| formula | space group | case | theory | remark | work function φ [eV] | experiment |
|---|---|---|---|---|---|---|
| VWSi₄(010) surface | Cmmm | slab thickness = 11.7 Å | DFT-PBEsol | - | 4.4 | - |
| 2H-vanadium(IV) sulfide | P6₃/mmc | sheet, 4L | DFT (LDA) | doubtful | 6.3 | - |
| TaW₂(001) surface | Fmmm | slab thickness = 6.8 Å | DFT-PBEsol | - | 5.0 | - |
| ZrWC₂ | - | (11-20) film, thickness ≈ 9 Å, indices referred to the ordered cell | DFT-PBEsol | - | 3.9 | - |
| Mg₃RuC₄(100) surface | Immm | slab thickness = 8.5 Å | PW91 | - | 3.8 | - |
| RuCuAl₄(100) surface | I422 | slab thickness = 9.0 Å | DFT-PBE | - | 4.3 | - |
| delafossite PdCoO₂(10-10) surface | R-3m | slab thickness = 5.0 Å | DFT-r2SCAN | - | 5.8 | PdCoO2 (R-3m): work function = 7.8 eV (single crystal, (0001) face, scanning tunnelling microscopy) |
| RhCuAl₂(010) surface | C2/m | slab thickness = 5.7 Å | DFT-PBEsol | - | 4.3 | - |